DD-r²SCANH with spin-orbit coupling run on Cs2SrO2 [Ibam] finished: calculated Eg = 4.51 eV
hybrid DFT (HSE06) run on copper iodide (CuI) [P4/nmm] finished: calculated Eg = 2.91 eV; vs experiment: CuI (F-43m): band gap = 2.95 eV
DD-r²SCANH with spin-orbit coupling run on calcium tin oxide (CaSnO3) [R3c] finished: calculated Eg = 5.20 eV; vs experiment: CaSnO3 (perovskite, Pnma): optical gap = 4.44 eV
DD-r²SCANH with spin-orbit coupling run on CaCs2SiO4 [I-4] finished: calculated Eg = 7.19 eV
r²SCAN+rVV10 run on NaCl-type YSb finished: calculated Eg = 0.00 eV
hybrid DFT (HSE06) run on NaGeSbTe3 [P3m1] finished: calculated Eg = 1.15 eV
HSE06+D3 run on LiGeAs [R3m] finished: calculated Eg = 0.00 eV
DFT (r2SCAN) run on SrPdSi3 [P4/nmm] finished: calculated Eg = 0.00 eV